Simulation summary

| Formula | Space group | System | Theory | Density of electronic states g(E) within roughly 0.2 eV on either side of the Fermi level [states/eV per atom] | Largest local spin magnetic moment μ_spin [μB] | measured |
|---|---|---|---|---|---|---|
| MnGe | P213 | spins up-up-down-down | AM05 | 1.156 | 0.919 | MnGe (B20 cubic, P213): ordered moment 1.83 μB (for Mn, 10 K, neutron powder diffraction) |